Computed values

Experiment gives TiPtSn (F-43m) a volume of 19.48 Å³/atom (diffraction).
Task: estimate the PET-OMat-S+D3(BJ) (machine-learned potential) result for half-Heusler TiPtSn.
Answer: volume 19.5 Å³/atom

Q: What does r²SCAN0 give for CdZnS2 (R3m)?
A: The computed smallest direct gap is 3.396 eV.

In the lab, unstrained SnO2 (rutile, P42/mnm) shows a highest zone-centre phonon of 782 cm⁻¹ (single crystal, B2g).
Q: What does r2SCAN give for rutile stannic oxide (-1.2% (100) biaxial strain) (remark: without LO-TO splitting)?
A: The highest zone-center phonon is 772 cm-1.

Q: What does r2SCAN give for La2W4Pb3SiC2 (I4mm)?
A: The volume is 19.7 Å³/atom.

Q: What does PBEsol give for Zr3FeO (Pm-3m) (on the lattice of Zr3TiO)?
A: The lowest optical phonon at the zone centre (negative if imaginary) is 91.53 cm⁻¹.

Task: estimate the r2SCAN result for molybdenum (+1.6% (111) biaxial strain, out-of-plane dimension fixed).
Answer: mean distance to the nearest neighbour 2.728 Å, shortest distance from Mo to its first shell of neighbours 2.728 Å and longest distance from Mo to its first shell of neighbours 2.766 Å

Task: estimate the PBEsol result for Mg5InZn (#123) (remark: doubtful: the k-mesh, or the interpolation on it, may be too coarse).
Answer: density of states within about 0.2 eV of the Fermi level 0.413 states/eV per atom

Task: estimate the PBEsol result for TiNiSi (#186).
Answer: formation energy -0.86 eV/atom

Task: estimate the LDA result for Cu2GeSe2Te (#44) (remark: doubtful: it includes the strain energy of another functional's geometry).
Answer: formation energy -0.16 eV/atom

Measurements on FeSi2 (β, Cmce) find a band gap of 0.83 eV (single crystal, indirect, p-type, extrapolated to 0 K, exciton binding energy of 12.6 meV assumed, optical absorption).
Task: estimate the AM05+SOC result for FeSi2 (P42/mnm).
Answer: computed band gap 0.22 eV

Q: What does r²SCAN+D3(BJ)-ATM give for Ca2CdSe3 (#71)?
A: The volume is 26.3 Å³/atom.

Task: estimate the HSE06 result for Ga3AlSeTe3S2 (#8).
Answer: computed band gap 0.67 eV

Q: What does r2SCAN give for Ge4SnTe5 (R-3m)?
A: The density is 6.282 g/cm³, the mean distance to the nearest neighbour is 3.011 Å, the lattice constant a is 4.273 Å, the lattice constant c is 52.52 Å and the mean distance from the Ge site to its 6 nearest neighbours is 2.997 Å.

Task: estimate the PBEsol result for ZrZn (#123).
Answer: density of states within about 0.2 eV of the Fermi level 0.284 states/eV per atom

Q: What does PET-OMAD-S (machine-learned potential) give for Lu10CuAu (#139) (uniaxial [001] strain of +2.4%, laterally clamped)?
A: The energy relative to the unstrained cell is 3.108 meV/atom and the uniaxial stress, positive in tension is 1.668 GPa.

Task: estimate the r2SCAN result for VW (#227) (superlattice period 2 + 2).
Answer: resistivity at 300 K 8.9 μΩ cm

In experiments on CsAu (Pm-3m), the optical gap is 2.6 eV (CsCl type, 298 K).
Task: estimate the HSE06 result for CsCl-type CsAu (Pm-3m).
Answer: computed band gap 1.23 eV

Task: estimate the PBEsol result for CaLaPdZn2 (#44).
Answer: elastic Debye temperature 236.1 K

Task: estimate the r2SCAN result for TiNb2CN2 (#107).
Answer: resistivity times mean free path, ρλ (along c) 32.48 10⁻¹⁶ Ω m²

Task: estimate the LDA result for Sr2SiF8 (C2/m) (+3% uniaxial strain along [001]).
Answer: volume 13.6 Å³/atom

Q: What does PBEsol give for K2Sr2AsP (#115) (remark: doubtful)?
A: The static dielectric constant is 10.0.

Task: estimate the DD-r²SCANH result for ZnAlBO4 (#82) (+1.6% (001) biaxial strain, out-of-plane dimension fixed).
Answer: computed smallest direct gap 8.049 eV

Q: What does HSE06 give for InAl2PAs2 (#44) (P = 2 GPa)?
A: The computed smallest direct gap is 2.532 eV.

Task: estimate the PBEsol result for HfPdAgIn (F-43m).
Answer: lowest optical phonon at the zone centre (negative if imaginary) 103.5 cm⁻¹, electron-phonon coupling constant λ 0.410 and electrons' mean free path at 300 K 5.683 nm